Calculated properties

At the rev-vdW-DF2 level, rhombohedral NbSeS in R-3m shows a computed VBM–CBM gap of 0.00 eV.
At the PBEsol+DMFT level, W2MnPtNi2 in P4mm (-1.6% biaxial strain in the (100) plane) shows a largest long-lived d-shell local moment in the paramagnetic state of 2.479 μ_B and a highest instantaneous on-site magnetic moment of the d electrons of 2.982 μ_B.
At the r2SCAN level, NbAu7 in Fm-3m (remark: doubtful: the cells may be in different spin or electronic states, so their differences needn't come from the stated change) shows a G_Hill of 17.67 GPa, a VRH-averaged elastic modulus E of 51.14 GPa, an elastic modulus C11 of 180.2 GPa, an elastic modulus C12 of 150.1 GPa and an elastic modulus C44 of 19.71 GPa.
At the PBEsol0 level, trigonal Zr2HfS2Se4 in P3m1 (-1.5% biaxial strain in the (0001) plane) shows a lowest photon energy hν with α ≥ 10 μm⁻¹ of 2.559 eV, a reflectance (589 nm) of 30.39 %, a real part of the complex refractive index at 589 nm of 3.457, an extinction coefficient k at 589 nm of 0.001, a real part of the complex refractive index at 193 nm of 2.639 and an extinction coefficient k at 193 nm of 1.740.
According to r2SCAN, orthorhombic Mg2FeO4 in Cmmm (spins up-up-down) has a computed VBM–CBM gap of 0.63 eV.
According to LDA, B4BiAsSb2 in Amm2 (+1.6% biaxial strain in the (001) plane) has a median optical transition energy E_med of 4.371 eV.
At the r2SCAN level, monoclinic BaEu2Cu6Al3 in C2/m (+3.6% biaxial strain in the (010) plane) shows an electronic DOS in a window of about ±0.4 eV centered on the Fermi energy of 1.277 states/eV per atom, a spin polarization around the Fermi energy of 63.58 % and a largest on-site spin moment of 6.547 μ_B.
According to GLLB-SC, trigonal InGaP2 in P3m1 (+3% biaxial strain in the (0001) plane, other dimensions held) has an electron band mass of 0.17 m₀. Measurements on InGaP2 (alloy, F-43m) find an electron mass of 0.092 m_e (film, optically detected cyclotron resonance).
At the PET-MAD-S 1.6 (machine-learned potential) level, tetragonal Lu3O4At in P4/mmm shows a bulk elastic modulus of 68 GPa.
According to r2SCAN, Co2RhNi2Al5 in Amm2 has a computed VBM–CBM gap of 0.00 eV.
At the LDA level, Ir5CoNi2 in I4/mmm shows an electronic DOS in a window of about ±0.2 eV centered on the Fermi energy of 1.714 states/eV per atom, a spin polarization around the Fermi energy of -6.89 % and a largest on-site spin moment of 1.147 μ_B.
According to BEEF-vdW, orthorhombic LaYIr2Zn in Pmmn (at 1.5 GPa) has an electronic DOS in a window of about ±0.4 eV centered on the Fermi energy of 0.585 states/eV per atom.
At the r2SCAN level, AgZnNbO4 in C2 (C2 order) shows an energy difference ΔE with respect to the I-4 ordered configuration of -1.584 meV atom⁻¹.
According to HSE06, trigonal MgZn5Se2Te4 in P3m1 (+1.5% uniaxial strain along [1-100]) has a cell volume per atom of 27.9 Å3/atom.
At the PBEsol level, Lu3NbO7 in Cmcm (on the lattice of La3NbO7) shows a computed min. direct gap of 2.787 eV. Experiment gives unstrained Lu3NbO7 (alloy, Fm-3m) a band gap of 3.8 eV (absorption edge in optical transmission).
At the PBEsol level, trigonal Mn6CO2 in P-31m (at 10 GPa) shows an electronic DOS in a window of about ±0.2 eV centered on the Fermi energy of 0.975 states/eV per atom, a spin polarization around the Fermi energy of 21.87 %, a G_Hill of 81.24 GPa, a VRH-averaged elastic modulus E of 215.0 GPa, an elastic modulus C11 of 286.6 GPa and an elastic modulus C12 of 145.0 GPa.
According to PBEsol, tetragonal LaCuSb2O7Cl in P4/mmm (at 3 GPa) (remark: doubtful: the average over energy may be far from the value at the Fermi level itself, and can even change the other way) has an electronic DOS in a window of about ±0.4 eV centered on the Fermi energy of 0.479 states/eV per atom.
At the SG4 level, hexagonal Hf3Ti3CoSb2 in P-62m shows a bulk elastic modulus of 134 GPa.
According to rev-vdW-DF2, ZrSnS2Se2 in P-3m1 has an electron band mass of 0.49 m₀.
According to r²SCAN+SOC, UIrSb in F-43m has an electronic DOS in a window of about ±0.2 eV centered on the Fermi energy of 1.671 states/eV per atom, a largest on-site spin moment of 1.885 μ_B and a maximum absolute m_orb over all atomic sites of 1.618 μ_B.
According to HSE06, hexagonal Ni3N (+3% biaxial strain in the (10-10) plane) has an electronic DOS in a window of about ±0.2 eV centered on the Fermi energy of 0.362 states/eV per atom, an elastic strain energy of 16.04 meV atom⁻¹ and a direction-averaged in-plane stress σ_ip (positive for tension) of 8.506 GPa.
According to r²SCAN+rVV10+SOC, CCl3F3Pb in C2/m has an electron band mass of 1.66 m₀.
According to PBEsol, orthorhombic RuCu2Al4 in Cmmm (remark: without LO-TO splitting) has a highest phonon wavenumber at q = 0 (without LO–TO splitting) of 384 cm-1.
According to MACE-MPA-0 (machine-learned potential), tetragonal Hf8Ru3Zn in P4/mmm (remark: without LO-TO splitting) has a highest phonon wavenumber at q = 0 (without LO–TO splitting) of 167 cm-1.